Computed values

Mn$_2$CO$_4$ (space group #70) was studied in PBE+U, where its a-axis length equals 5.462 angstrom, its length of lattice vector b equals 9.113 angstrom and its unit-cell parameter c equals 11.39 angstrom.

V$_3$AlO$_6$ (space group #146) (-1.2% [0001] uniaxial strain) was studied in DFT (PBE), where its a-axis length equals 4.989 angstrom, its unit-cell parameter c equals 13.64 angstrom, its ρ$_{calc}$ equals 4.671 g/cm3, its mean nearest-neighbor separation equals 1.937 angstrom, its d$_{min}$(Al–first shell) equals 1.871 angstrom and its longest center-to-vertex distance in the Al coordination polyhedron equals 1.999 angstrom.

Within DFT (PBEsol), Ir$_3$Ti$_3$GeSi$_2$ (space group #174) (+1% (0001) biaxial strain) is found to have an a-axis length of 6.392 angstrom, a unit-cell parameter c of 3.725 angstrom, a ρ$_{calc}$ of 10.70 g/cm3, a mean nearest-neighbor separation of 2.500 angstrom, a d$_{min}$(Si–first shell) of 2.413 angstrom and a longest center-to-vertex distance in the Si coordination polyhedron of 2.681 angstrom.

Al$_2$InAs$_3$ (space group #156) was studied in DFT-LDA, where its a-axis length equals 4.082 angstrom, its unit-cell parameter c equals 10.01 angstrom, its ρ$_{calc}$ equals 4.525 g/cm3 and its mean nearest-neighbor separation equals 2.466 angstrom.

Co$_3$RhFe$_4$ (space group #123) (-2.4% (001) biaxial strain) was studied in DFT (PBEsol), where its a-axis length equals 3.917 angstrom, its unit-cell parameter c equals 5.930 angstrom, its ρ$_{calc}$ equals 9.181 g/cm3, its mean nearest-neighbor separation equals 2.437 angstrom, its d$_{min}$(Co–first shell) equals 2.417 angstrom and its longest center-to-vertex distance in the Co coordination polyhedron equals 2.497 angstrom.

Pb4SSeTe2 (space group Pmm2, no. 25) was studied in DFT (PBE), where its a-axis length equals 4.465 angstrom, its length of lattice vector b equals 6.385 angstrom, its unit-cell parameter c equals 8.993 angstrom, its ρ$_{calc}$ equals 7.740 g/cm3 and its mean nearest-neighbor separation equals 3.086 angstrom.

Ga7AlAs8 (space group Cm) (+1% biaxial strain in the (100) plane) was studied in DFT (PBE), where its a-axis length equals 14.08 angstrom, its length of lattice vector b equals 8.233 angstrom, its unit-cell parameter c equals 7.129 angstrom, its ρ$_{calc}$ equals 4.759 g/cm3, its mean nearest-neighbor separation equals 2.497 angstrom and its d$_{min}$(Ga–first shell) equals 2.497 angstrom.

MoWO$_6$ (space group #11) (-1.5% (001) biaxial strain) was studied in rev-vdW-DF2, where its a-axis length equals 3.783 angstrom, its length of lattice vector b equals 3.682 angstrom, its unit-cell parameter c equals 14.57 angstrom, its ρ$_{calc}$ equals 6.151 g/cm3, its mean nearest-neighbor separation equals 1.785 angstrom and its d$_{min}$(O–first shell) equals 1.682 angstrom.

Within DFT (PBE), zinc blende ZnS (at p = 6 GPa) is found to have an a-axis length of 5.318 angstrom, a ρ$_{calc}$ of 4.303 g/cm3, a mean nearest-neighbor separation of 2.303 angstrom, a d$_{min}$(S–first shell) of 2.303 angstrom, a longest center-to-vertex distance in the S coordination polyhedron of 2.303 angstrom and a ΔV/V$_0$ of -7.167 %. As measured, ZnS (cubic (c-ZnS), F-43m) at ambient pressure has a = 5.41 Å. As measured, ZnS (β (cubic), F-43m) at ambient pressure has a density of 4.1 g/cm³ (theoretical density).

Within DFT (PBE), W$_2$ZnMgO$_8$ (space group #3) (-1% (001) biaxial strain) is found to have an a-axis length of 4.691 angstrom, a length of lattice vector b of 5.723 angstrom, a unit-cell parameter c of 5.019 angstrom, a ρ$_{calc}$ of 7.215 g/cm3, a mean nearest-neighbor separation of 1.891 angstrom and a d$_{min}$(Mg–first shell) of 2.078 angstrom.

Within DFT (PBEsol), tungsten tetraboride (space group #71) (-1.5% (001) biaxial strain) is found to have an a-axis length of 2.913 angstrom, a length of lattice vector b of 4.877 angstrom, a unit-cell parameter c of 5.792 angstrom, a ρ$_{calc}$ of 9.164 g/cm3, a mean nearest-neighbor separation of 1.874 angstrom and a d$_{min}$(B–first shell) of 1.792 angstrom. Experiment gives unstrained WB4 (P63/mmc) a density of 10.158 g/cm³.

Within DFT (PBE), C15 V$_2$Ta is found to have an a-axis length of 7.142 angstrom, a ρ$_{calc}$ of 10.31 g/cm3, a mean nearest-neighbor separation of 2.670 angstrom, a d$_{min}$(Ta–first shell) of 2.961 angstrom and a longest center-to-vertex distance in the Ta coordination polyhedron of 3.092 angstrom. In experiments on it, a = 7.16 Å (diffraction).